Computed values

Formula & Symmetry & Case & Method & Result & expt. \\
\hline
In2Al4P3Sb3 & P3m1 & - & SCAN0 & theoretical minimum direct band gap 1.059 eV & - \\
silicon(IV) oxide & Ama2 & - & non-SCC DFTB (tight binding) & atomic volume 14 Å³ per atom & SiO2 (P3221): volume 12.54 Å³/atom (diffraction) \\
Ta3Ni4 & I4/mmm & [100] axis strained uniaxially by -1% & EAM (force field) & E(ε) − E(0) -0.280 meV/atom; applied uniaxial stress (σ > 0 for tension) 0.584 GPa & - \\
RuCo3Pt2Ni2 & P-4m2 & at a pressure of 4 GPa & GGA-PBEsol & magnetic moment per atom 0.7 μ_B/atom & - \\